Calculations on a (11-20) slab of ordered Mg0.5Hg0.5Se (P3m1, #156) (8.5-Å-thick slab) with PBE+D3 yield an electron affinity of 4.22 eV.
With RPBE, we obtain for a (11-20) slab of ordered In0.8Al0.2As (R3m, #160) (8.6-Å-thick slab) an electron affinity of 3.68 eV.
With PBEsol, we obtain for a (110) slab of ordered Sc0.5In0.5N (P4/mmm, #123) (4.6-Å-thick slab) an electron affinity of 3.83 eV.
Calculations on the (100) surface of GeSiO4 (Pmn21) (8.3 Å film) with LDA yield an electron affinity of 6.16 eV.
Calculations on a (0001) film of Si3N4 (about 7 Å thick, with Sb for the outermost N) with LDA yield an electron affinity of 4.08 eV.
Calculations on a (11-20) slab of ilmenite-type LiAsO3 (9.6-Å-thick slab) with LDA yield an electron affinity of 4.85 eV.
Calculations on a (110) slab of zinc-blende GaP (9.7-Å-thick slab) with HSE06@PBE yield an electron affinity of 4.09 eV. As measured, it has an electron affinity of 3.74 eV ((110) face, photoemission ionisation energy less the band gap).
With PBEsol, we obtain for a 2D sheet of ordered MoS1.5Te0.5 (remark: doubtful) an electron affinity of 3.58 eV.